First-principles data

evGW@r²SCAN gives Hg2AlGa3Se4 (space group Cm) (remark: doubtful: the cells may differ in a second way, such as a distortion that only some of them made, so their differences needn't come from the stated change) a calculated bandgap energy of 2.2 eV.

PBEsol predicts that Zr3InN (space group Pm-3m) has a calculated bandgap energy of 0.0 eV.

r²SCAN+rVV10 gives Ti2SnS5Se (space group P3m1) (remark: doubtful: the gap is so narrow that the bands may be crossed or inverted) a calculated bandgap energy of 0.0 eV.

HSE06 gives KIBr2 (space group R-3m) a calculated bandgap energy of 2.9 eV.

r²SCAN gives FeAuF6 (space group R-3) (ε_biax = -0.8% in the (10-10) plane) a calculated bandgap energy of 1.2 eV.

HSE06 gives LiCaCoH6 (space group F-43m) a calculated bandgap energy of 4.5 eV.

GW (G₀W₀@r²SCAN) predicts that Cd4Zn2SeS3Te2 (space group C2) has a calculated bandgap energy of 1.6 eV.

HSE06 gives K4Na2PAs (space group P-6m2) a calculated bandgap energy of 0.8 eV.

r²SCAN+rVV10 gives AcHgO6I (space group P312) (ε_biax = +2% in the (10-10) plane) a calculated bandgap energy of 2.0 eV.

HSE06 gives Sn2PbGe3Te6 (space group P1) a calculated bandgap energy of 0.8 eV.

GW (G₀W₀@r²SCAN) gives Ag2TaAsO6 (space group P-1) a calculated bandgap energy of 3.6 eV.

AK13 gives ferroelectric LiTaO3 (space group R3c) (+4.5% biaxial strain in the (0001) plane, other dimensions held) a calculated bandgap energy of 4.1 eV. As measured, unstrained LiTaO3 (near-stoichiometric ferroelectric LiTaO3, R3c) has an optical gap of 4.7 eV (UV-visible-NIR absorption).

HSE12+SOC predicts that Hg2Zn3S2Te3 (space group Imm2) (uniaxial strain ε = -1% along [100]) has a calculated bandgap energy of 0.8 eV.

r²SCAN+rVV10+SOC predicts that HfCu (space group Cmme) has a calculated bandgap energy of 0.0 eV.

LDA gives Ba2PI (space group P-3m1) a calculated bandgap energy of 1.3 eV.

HSE06 gives BaSr2CaSe2S2 (space group P2/m) a calculated bandgap energy of 3.0 eV.

HSE06 predicts that Sc3HfZr2Ni6 (space group C2/m) (biaxially strained by +2% in the (001) plane, cell otherwise fixed) has a calculated bandgap energy of 0.0 eV.

MN15-L gives BiSbTe3 (space group P21/m) a calculated bandgap energy of 0.6 eV.

r²SCAN predicts that HfAgZn2 (space group Fm-3m) has a calculated bandgap energy of 0.0 eV.

HSE06 predicts that W3MoN4 (space group P-6m2) has a calculated bandgap energy of 0.0 eV.

r²SCAN-L gives PtTe2 (space group P-3m1) (+1% [11-20] uniaxial strain, lateral dimensions fixed) a calculated bandgap energy of 0.0 eV. As measured, PtTe2 (layered 1T, P-3m1) has a band gap of 0.5 eV (monolayer, scanning tunneling spectroscopy).

DD-PBE0 predicts that Ag2HgCl2Br2 (space group C2) has a calculated bandgap energy of 3.3 eV.

LDA+U gives Au2CaSiTe4 (space group I-42m) a calculated bandgap energy of 0.3 eV.

AM05 predicts that PtPd2 (space group Cmcm) (-4.5% uniaxial strain along [001], other dimensions held) has a calculated bandgap energy of 0.0 eV.

HSE06 predicts that MoCuPt (space group I4mm) has a calculated bandgap energy of 0.0 eV.

r²SCAN predicts that Cd4SeSPo2 (space group I-4) has a calculated bandgap energy of 0.4 eV.

LDA predicts that InO (space group I4/mmm) (ε_biax = +1% in the (001) plane) has a calculated bandgap energy of 0.5 eV.

HSE06 predicts that ferroelectric orthorhombic HfO2 has a calculated bandgap energy of 6.1 eV. Experimentally, HfO2 (monoclinic, P21/c) has a band gap of 5.8 eV.

HSE06+D3 predicts that orthorhombic Sb2Se3 (ε_biax = -1% in the (100) plane) has a calculated bandgap energy of 1.4 eV. When unstrained Sb2Se3 (orthorhombic, Pnma) is measured, the band gap is 1.2 eV (0 K, approximate).

r²SCAN+SOC predicts that In3Al2P4Sb (space group R3m) has a calculated bandgap energy of 0.0 eV.

QSGW gives ZrSiC2 (space group P3m1) (ε_biax = +2.4% in the (0001) plane) a calculated bandgap energy of 1.6 eV.

HSE06 gives Al5As2Bi3 (space group R3m) (fixed Al5As2Sb3 cell) a calculated bandgap energy of 0.6 eV.